DFT results

We ran r2SCAN meta-GGA on a W atom occupying a Te lattice site in double perovskite Ba₂MgTeO₆ (substituted fraction x = 1/4) and found that its lattice constant a is 8.131 Å, its mean distance from the doped site to its 6 nearest neighbours is 1.934 Å and its change in volume per atom is -0.228 %.
We ran r2SCAN meta-GGA on cubic ZrRuCo₄ in F4̄3m, cubic and found that its lattice constant a is 6.770 Å, its density is 9.164 g/cm³, its mean distance to the nearest neighbour is 2.525 Å and its mean distance from Zr to its 16 nearest neighbours is 2.837 Å.
We ran DFT (PBEsol) on Mn substituting for Hf in rock-salt HfN in Fm-3m (6.25% Mn) and found that its lattice constant a is 4.494 Å, its mean distance from the doped site to its 6 nearest neighbours is 2.259 Å and its change in volume per atom is -0.507 %.
We ran HSE06 hybrid DFT on monoclinic Rb₂TlInI₄ in P2/m, monoclinic and found that its lattice constant a is 8.903 Å, its lattice constant b is 5.141 Å and its lattice constant c is 8.905 Å.
We ran r2SCAN meta-GGA on LaCoPdSb2 in P4/nmm and found that its lattice constant a is 4.558 Å, its lattice constant c is 10.13 Å, its density is 8.646 g/cm³, its mean distance to the nearest neighbour is 2.722 Å and its shortest distance between two atoms is 2.485 Å.
When cubic V₃Zn₂N in P4₁32, cubic is calculated with r2SCAN meta-GGA, the lattice constant a is 6.521 Å, the density is 7.129 g/cm³, the mean distance to the nearest neighbour is 2.152 Å and the shortest distance between two atoms is 2.027 Å.
We ran r2SCAN meta-GGA on Co substituting for Ni in LaSc2Ni in P4/mmm (1 in 8) and found that its lattice constant a is 3.258 Å, its lattice constant c is 8.589 Å, its mean distance from the doped site to its 8 nearest neighbours is 2.719 Å and its change in volume per atom is -0.285 %.
We ran r2SCAN meta-GGA on a Ge atom occupying a Sn lattice site (site 2 of 2) in tetragonal NbPd₁₂Sn₃ in P4/mmm, tetragonal (substituted fraction x = 1/6) and found that its lattice constant a is 3.972 Å, its lattice constant c is 15.91 Å, its mean distance from the doped site to its 12 nearest neighbours is 2.810 Å and its change in volume per atom is -0.863 %.
We ran r2SCAN meta-GGA on a Hg atom occupying an Al lattice site in hexagonal YCu₂Al₃ in P6/mmm, hexagonal (substituted fraction x = 1/18) and found that its lattice constant a is 5.322 Å, its lattice constant c is 4.045 Å, its mean distance from the doped site to its 8 nearest neighbours is 2.675 Å and its change in volume per atom is 0.920 %.
We ran DFT (PBEsol) on TiAl3-type VPd₃ (remark: not the ground state) and found that its lattice constant a is 3.814 Å, its lattice constant c is 7.705 Å, its density is 10.97 g/cm³, its mean distance to the nearest neighbour is 2.697 Å and its shortest distance between two atoms is 2.697 Å. As measured, it has a = 3.847, c = 7.753 Å (D022).
We ran r2SCAN meta-GGA on a Se atom occupying a S lattice site (next to 3 Cd and 1 Mn) in tetragonal Cd₄MnS₅ in I4̄, tetragonal (substituted fraction x = 1/15) and found that its lattice constant a is 9.224 Å, its lattice constant c is 5.838 Å, its mean distance from the doped site to its 4 nearest neighbours is 2.612 Å and its change in volume per atom is 0.916 %.
We ran r2SCAN+rVV10 on trigonal GeSb₄STe₆ in P3̄m1, trigonal and found that its lattice constant a is 4.221 Å and its lattice constant c is 23.51 Å.
We ran r2SCAN meta-GGA on a Cd atom occupying a Ga lattice site in tetragonal TaPt₉Ga₂ in P4/mmm, tetragonal (substituted fraction x = 1/8) and found that its lattice constant a is 3.947 Å, its lattice constant c is 11.77 Å, its mean distance from the doped site to its 12 nearest neighbours is 2.839 Å and its change in volume per atom is 0.560 %.
When an O atom occupying a N lattice site (site 1 of 3) in hexagonal TaW₄N₅ in P6̄m2, hexagonal (substituted fraction x = 1/20) is calculated with r2SCAN meta-GGA, the lattice constant a is 2.875 Å, the lattice constant c is 14.53 Å, the mean distance from the doped site to its 6 nearest neighbours is 2.325 Å and the change in volume per atom is 0.980 %.
When tetragonal InCuFe₂Se₄ in I4̄2m, tetragonal is calculated with r2SCAN meta-GGA, the lattice constant a is 5.681 Å and the lattice constant c is 11.64 Å. As measured, it has a = 5.769, c = 11.495 Å (powder X-ray diffraction).
We ran HSE06 hybrid DFT on a N atom occupying an O lattice site (next to 1 Zr) in rhombohedral SrLa₂ZrO₆ in R3, rhombohedral (dopant: N, 4.17%) and found that its lattice constant a is 6.017 Å, its lattice constant c is 15.37 Å, its mean distance from the doped site to its nearest neighbour is 2.194 Å and its change in volume per atom is 0.628 %.